DFT results

crystal & space group & case & theory & result & experimental value \\
\hline
rhombohedral NaAsH$_{6}$ & R$\bar{3}$m, no. 166 & - & DFT-PBE & lattice constant a 6.549 Å; lattice constant c 6.161 Å; density 2.263 g/cm³; mean distance to the nearest neighbour 1.742 Å; mean distance from As to its 6 nearest neighbours 1.641 Å & - \\
NaCl-type CdS & - & point defect Zn$_{\mathrm{Cd}}$, 1 in 16 & DFT-r2SCAN & lattice constant a 5.453 Å; mean distance from the doped site to its 6 nearest neighbours 2.667 Å; change in volume per atom -0.570 % & - \\
PbSe & - & sheet & DFT-PBEsol & lattice constant a 4.332 Å; mean distance to the nearest neighbour 2.780 Å; height between the outermost atoms 2.800 Å; mean distance from Se to its 5 nearest neighbours 3.007 Å & - \\
orthorhombic Zn$_{4}$S$_{3}$Se & Pmm2, no. 25 & - & DFT-PBEsol & lattice constant a 3.836 Å; lattice constant b 7.677 Å; lattice constant c 5.422 Å & - \\
InPS4 & C2 & As substituting for P, under +0.75% of biaxial strain in the (100) plane, 1 in 5 & DFT-PBEsol & lattice constant a 8.030 Å; lattice constant b 9.020 Å; lattice constant c 5.661 Å; mean distance from the doped site to its 4 nearest neighbours 2.185 Å; change in volume per atom 0.560 % & - \\
monoclinic GaAl$_{3}$N$_{4}$ & Cm, no. 8 & under +2.4% of biaxial strain in the (001) plane ({10-11} on the underlying hexagonal axes) & DFT-PBEsol & lattice constant a 11.39 Å; lattice constant b 3.205 Å; lattice constant c 5.379 Å & - \\
tetragonal Hf$_{4}$CN$_{2}$ & I$\bar{4}$m2, no. 119 & point defect Sn$_{\mathrm{Hf}}$ (4-fold site), 1 in 20 & DFT-r2SCAN & lattice constant a 4.557 Å; lattice constant c 9.232 Å; mean distance from the doped site to its 4 nearest neighbours 2.461 Å; change in volume per atom 1.000 % & - \\
Co & Cmcm & - & DFT-PBE & lattice constant a 2.492 Å; lattice constant b 4.311 Å; lattice constant c 4.025 Å; density 9.052 g/cm³; mean distance to the nearest neighbour 2.473 Å; mean distance from Co to its 12 nearest neighbours 2.482 Å & Co (hexagonal, P63/mmc): density 8.9 g/cm³ (298 K) \\
rhombohedral InGaTe$_{2}$ & R$\bar{3}$m, no. 166 & - & DFT-r2SCAN & lattice constant a 4.312 Å; lattice constant c 20.73 Å & - \\
C54 TiGe$_{2}$ & Fddd, no. 70 & - & DFT-PBE & lattice constant a 5.071 Å; lattice constant b 8.661 Å; lattice constant c 8.832 Å; density 6.614 g/cm³; mean distance to the nearest neighbour 2.642 Å; shortest distance between two atoms 2.642 Å & a = 8.611, b = 5.031, c = 8.789 Å (powder XRD, on the paper's own axes), density 6.69 g/cm³ (TiSi2 type, X-ray) \\
InGaAlN3 & P3m1 & - & DFT-PBEsol & lattice constant a 3.266 Å; lattice constant c 16.08 Å & - \\
trigonal HfTaNb$_{2}$N$_{4}$ & P3m1, no. 156 & point defect C$_{\mathrm{N}}$ (next to 3 Hf and 3 Nb), 1 in 16 & DFT-PBEsol & lattice constant a 2.994 Å; lattice constant c 11.00 Å; mean distance from the doped site to its 6 nearest neighbours 2.197 Å; change in volume per atom 0.355 % & - \\